At the r2SCAN+rVV10 level, ordered BaGe₁.₅Si₀.₅ in Imm2, no. 44 shows a cell volume per atom of 27.1 Å^3/atom.
According to HSE06 hybrid DFT, CsTaW3Te2S6 in P-6m2 has a calculated minimum direct band gap of 1.61 eV.
According to r2SCAN meta-GGA, Co₄Zn₂N in Cmmm, no. 65 has a net magnetization of 0.75 Bohr magnetons per atom.
According to r2SCAN+rVV10, MS2-lithium monoboride has a cell volume per atom of 11.1 Å^3/atom.
At the r2SCAN meta-GGA level, a neutral oxygen vacancy defect (Vac_{O}) in scandium pyrogermanate (Sc₂Ge₂O₇) in Fd3̄m, no. 227 shows a M_tot(with vacancy) − M_tot(pristine) of 0.00 μB.
According to r2SCAN meta-GGA, interstitial He in Hf3ZnC2 in P63/mmc has a He binding energy (one added atom) of -1.08 eV, a volume occupied by a single inserted He atom of 3.6 Å^3 and a He-induced change in net cell magnetic moment (one atom added) of 0.00 μB.
At the r2SCAN meta-GGA level, Er2CdS4 in Fd-3m (remark: 4f levels left out) shows a calculated band gap of 1.58 eV. Experiment gives it an optical gap of 1.8 eV (spinel, approximate, optical absorption).
At the r2SCAN meta-GGA level, a (310)-oriented surface of Pu2C3-type lanthanum sesquicarbide shows a surface energy of 0.86 J/m^2.
According to r2SCAN meta-GGA, NaAlSi in P4/nmm has a cell volume per atom of 20.5 Å^3/atom. Measurements on it find a volume of 21.03 Å³/atom (diffraction).
At the r2SCAN meta-GGA level, a (101̄0)-oriented surface of ordered Ta₀.₂₅Nb₀.₇₅N in P6̄m2, no. 187 shows a surface energy of 2.83 J/m^2.
According to HSE06+D3, ZnAl₂SnAs₄ in I4̄2m, no. 121 has a calculated minimum direct band gap of 1.85 eV, a density ρ of 4.81 g/cm^3 and a decomposition energy (negative if stable) of 4 meV atom⁻¹.
At the r2SCAN+rVV10 level, ScAl₂Se₄ in P3̄m1, no. 164 shows a bulk modulus K of 36 GPa.
According to r2SCAN meta-GGA, Hf₅In₃ in P6₃/mcm, no. 193 has a cell volume per atom of 22.1 Å^3/atom.
According to the study of a defect (r2SCAN+rVV10, against HSE06's band edges), a hydrogen interstitial defect (Hᵢ) in CuBe₂GaTe₄ in I4̄, no. 82 has a defect formation energy (DFE) with E_F at the center of the band gap, under defect-favoring growth conditions of 2.04 eV.
At the r2SCAN meta-GGA level, Co₃NiGe₄ in Pm, no. 6 shows an E_f of -0.14 eV per atom.
According to r2SCAN+U, BaAg₂₃ZnNi₇F₄₈ in P1̄, no. 2 has a cell volume per atom of 13.7 Å^3/atom.